Task: estimate the PBE result for AsNbSe4 in No. 65.
Answer: volume per atom 25.2 Å^3/atom

Task: estimate the PBE result for Ta2S5 in No. 25.
Answer: volume per atom 22.9 Å^3/atom

Q: What does PBE give for Li2Hf2O5 in P4/mmm?
A: The volume per atom is 13.6 Å^3/atom.

Task: estimate the MACE-MPA-0 (machine-learned potential) result for ordered TiS1.75Te0.25 in No. 160.
Answer: volume per atom 21.0 Å^3/atom

Measurements on unstrained MoPt2Si3 (Pmc21) find a volume of 14.57 Å³/atom (293 K, diffraction).
Q: What does PET-OMat-S (machine-learned potential) give for MoPt2Si3 in No. 26 ([001] axis strained uniaxially by -1.5%)?
A: The volume per atom is 14.9 Å^3/atom.

Q: What does GFN1-xTB (tight binding) give for InGaAlP3 in No. 8 (at a pressure of 1 GPa)?
A: The volume per atom is 22.8 Å^3/atom.

Q: What does PBE give for ordered In0.5Al0.5P in No. 115 ([001] axis strained uniaxially by -1%)?
A: The volume per atom is 23.3 Å^3/atom.

Q: What does PET-OMat-S (machine-learned potential) give for Au3CuSn4 in No. 10?
A: The volume per atom is 22.8 Å^3/atom.

Task: estimate the PET-OMat-S (machine-learned potential) result for HfAuAl in No. 216.
Answer: volume per atom 20.7 Å^3/atom

Task: estimate the PBEsol result for Li2NbBiSe6 in R-3.
Answer: volume per atom 22.2 Å^3/atom

In the lab, Mg (P63/mmc) shows a volume of 23.79 Å³/atom (diffraction).
Q: What does MACE-MPA-0 (machine-learned potential) give for hcp Mg?
A: The volume per atom is 22.8 Å^3/atom.

Measurements on MgO (Fm-3m) find a volume of 9.44 Å³/atom (diffraction).
Task: estimate the CHGNet 0.3.0 (machine-learned potential) result for MgO in Fm-3m.
Answer: volume per atom 9.6 Å^3/atom

Q: What does PBEsol give for PbGe in No. 216 (at a pressure of 4 GPa)?
A: The volume per atom is 29.3 Å^3/atom.

Experiment gives Cu2CdSnSe4 (I-42m) a volume of 24.26 Å³/atom (diffraction).
Task: estimate the PBEsol result for stannite Cu2CdSnSe4 in No. 121.
Answer: volume per atom 24.1 Å^3/atom

Q: What does SevenNet-l3i5 (machine-learned potential) give for Ru2CoSn in No. 131?
A: The volume per atom is 14.8 Å^3/atom.

In experiments on unstrained Ga2O3 (C2/m), the volume is 10.44 Å³/atom (273 K, diffraction).
Q: What does PBEsol give for corundum-type Ga2O3 ([1-100] axis strained uniaxially by +0.75%)?
A: The volume per atom is 9.8 Å^3/atom.

Q: What does MACE-MPA-0 (machine-learned potential) give for Ca4SbBiO in No. 107?
A: The volume per atom is 26.9 Å^3/atom.

Task: estimate the PBEsol result for ordered Ge0.5Si0.5O2 in No. 5 (biaxially strained by +0.75% in the (001) plane).
Answer: volume per atom 16.0 Å^3/atom

As measured, ZrOS (P213) has a volume of 15.40 Å³/atom (diffraction).
Q: What does PBEsol+U give for PbFCl-type ZrOS?
A: The volume per atom is 13.4 Å^3/atom.

Q: What does rigid-ion Morse (force field) give for ordered Ba0.5Sr0.5TiO3 in No. 99 (biaxially strained by +1% in the (110) plane) (remark: doubtful)?
A: The volume per atom is 12.6 Å^3/atom.

Q: What does PET-OMat-S+D3(BJ) (machine-learned potential) give for ordered Ge2.5Si0.5N4 in No. 166 (biaxially strained by +3% in the (0001) plane)?
A: The volume per atom is 10.2 Å^3/atom.

When Si (Fd-3m) is measured, the volume is 20.02 Å³/atom (298 K, diffraction).
Q: What does PBE give for Si-I?
A: The volume per atom is 20.4 Å^3/atom.

Task: estimate the r²SCAN result for ordered Zr0.5Ti0.5WSi2 in No. 25 (at a pressure of 4 GPa).
Answer: volume per atom 15.2 Å^3/atom

Task: estimate the PBE result for HfZr3Se8 in Pmm2.
Answer: volume per atom 24.2 Å^3/atom